{"formula": "magnesium molybdate", "sg": "Imm2", "xc": "DFT (PBE)", "volume [Å³ per atom]": 30.3, "measured": "MgMoO4 (C2/m): volume 13.23 Å³/atom (293 K, diffraction)"}